Calculated properties

C40 Si2V was studied in DFT (PBE), where its density of states within about 0.2 eV of the Fermi level equals 0.587 states/eV per atom, its shear modulus (Hill average) equals 148.4 GPa, its Young's modulus (Hill average) equals 347.0 GPa, its energy relative to the P6222 structure equals 0.00 meV/atom, its Poisson's ratio (Hill average) equals 0.169 and its longitudinal speed of sound in a polycrystal equals 8.960 km/s. Experiment gives it a shear modulus of 147.9 GPa (single crystal, Hill average of measured single-crystal elastic constants), a Young's modulus of 331 GPa, a Poisson's ratio of 0.158 (single crystal, Hill average of measured single-crystal elastic constants) and a longitudinal speed of sound of 8.76 km/s (by ultrasonic measurement).
WAs2O7 (space group P21/c) was studied in DFT-LDA, where its calculated band gap equals 2.60 eV.
Cu4SnAs (space group P4mm) was studied in DFT (PBEsol), where its formation energy equals 0.01 eV per atom.
BaSnF6 (space group R-3) was studied in r2SCAN meta-GGA (remark: doubtful), where its hole mass (harmonic mean over directions) equals 6.155 m_e.
CoFe2V (space group P4/mmm, No. 123) (under uniaxial strain of +1.5% in the [100] direction) was studied in rev-vdW-DF2 (remark: doubtful), where its density of states within about 0.2 eV of the Fermi level equals 1.044 states/eV per atom, its mean Fermi velocity equals 2.148 10⁵ m/s, its spin polarisation near the Fermi level equals -68.53 % and its largest spin moment on one atom equals 1.735 μB.
Within DFT (PBEsol), MoN3TaW (space group R3, No. 146) ((0001) plane strained biaxially by +4.5%) is found to have an energy relative to the unstrained cell of 82.22 meV/atom and a mean in-plane stress, positive in tension of 26.78 GPa.
CGe2O6 (space group C2, No. 5) was studied in DFT (PBEsol), where its hole mass (harmonic mean over directions) equals 3.644 m_e, its shear modulus (Hill average) equals 39.72 GPa, its Young's modulus (Hill average) equals 101.2 GPa, its Poisson's ratio (Hill average) equals 0.274 and its longitudinal speed of sound in a polycrystal equals 5.509 km/s.
AlV (space group P-6m2, No. 187) was studied in LAK, where its volume equals 14.6 Å³ per atom.
B2 AlPt ((001) plane strained biaxially by -0.75%) was studied in DFT (PBE), where its lowest optical phonon at the zone centre (negative if imaginary) equals 209.3 cm⁻¹.
AuPd3 (space group I4/mmm) was studied in DFT (PBEsol), where its volume equals 15.1 Å³ per atom.
ordered Ga0.8Al0.2As0.6Sb0.4 (space group Cm, No. 8) (+1.6% biaxial strain parallel to (001), zero out-of-plane strain) was studied in SevenNet-l3i5 (machine-learned potential), where its energy relative to the unstrained cell equals 4.699 meV/atom and its mean in-plane stress, positive in tension equals 1.732 GPa.
Within PET-OMat-S (machine-learned potential), Sn3N4 (space group P31c) is found to have a volume of 17.4 Å³ per atom.
AuFe (space group R-3m, No. 166) was studied in DFT-LDA, where its magnetic moment equals 1.40 μB per atom.
Within SevenNet-0 (machine-learned potential), CrMoN2 (space group Pmm2) (-1% biaxial strain in the (001) plane) is found to have a volume of 9.3 Å³ per atom.
Within rVV10, Ge2Sc2Te5 (space group P-3m1, No. 164) is found to have a volume of 29.8 Å³ per atom.
ordered Ta0.2Nb0.8N (space group P-6m2, No. 187) ((0001) plane strained biaxially by +1.5%) was studied in PW91, where its density of states within about 0.2 eV of the Fermi level equals 0.115 states/eV per atom.